Computed values

crystal, symmetry, case, theory, remark, result, observed
ScGa2AlSe6, Cm, at 3 GPa, PET-OMAD-S (machine-learned potential), -, volume 21.9 Å³/atom, -
WTaTe4, -, "free-standing 2D crystal, biaxial in-plane strain ε = -1.5%", GGA-PBE, doubtful, energy relative to the unstrained cell 6.577 meV/atom, -
CoMn, Pm-3m, -, r2SCAN meta-GGA, doubtful, mean Fermi velocity 3.386 10⁵ m/s, -
ZrO2, Pca2_1, +0.8% uniaxial deformation along [001], MACE-MPA-0 (machine-learned potential), -, volume 11.9 Å³/atom, unstrained ZrO2 (Pca21): volume = 11.28 Å³/atom (diffraction)
Co3PdSiGe, Pm, -, SevenNet-0 (machine-learned potential), without LO-TO splitting, highest zone-center phonon 364 cm-1, -
Mg3N, P6_322, -, GGA-PBE, -, volume 16.4 Å³/atom, -
WMoSTe3, P3m1, -1% uniaxial deformation along [11-20], HSEsol, -, computed band gap 0.86 eV, -
Mn4BAs2, P-62m, -, GGA-PBE, -, volume 12.5 Å³/atom, -
TiGeO4, Cmmm, lattice parameters set to SnGeO4 values, PBEsol+U, -, shear modulus (Hill average) 106.9 GPa; Young's modulus (Hill average) 263.8 GPa, -
InTlBi2, P3m1, -, WC, doubtful, density of states within about 0.2 eV of the Fermi level 0.105 states/eV per atom, -
TiWO5, Pm, -, PET-OMat-S (machine-learned potential), -, volume 12.4 Å³/atom, -
ordered Mg0.75Zn0.25O, R-3m, "biaxial ε∥ = -2.25%, (10-10) plane", GGA-PBEsol, -, volume 9.1 Å³/atom, -
Sr2CP2Cl2, C2/m, "biaxial ε∥ = -2%, (001) plane", GGA-PBE, -, "hole mass (harmonic mean over directions) 0.890 m_e; energy relative to the unstrained cell 2.298 meV/atom; mean in-plane stress, positive in tension -0.643 GPa", -
NiCuIn, P3m1, -, optB88-vdW, -, density of states within about 0.2 eV of the Fermi level 0.505 states/eV per atom; mean Fermi velocity 5.867 10⁵ m/s, -
SbBP2, P3m1, -, PBE+D3, -, density of states within about 0.2 eV of the Fermi level 0.341 states/eV per atom; mean Fermi velocity 4.377 10⁵ m/s, -
ScGaAl2N4, P3m1, -, GGA-PBEsol, -, density 4.021 g/cm³; mean distance to the nearest neighbour 1.929 Å; lattice constant a 3.219 Å; lattice constant c 10.34 Å; mean distance from the Sc site to its 4 nearest neighbours 2.039 Å, -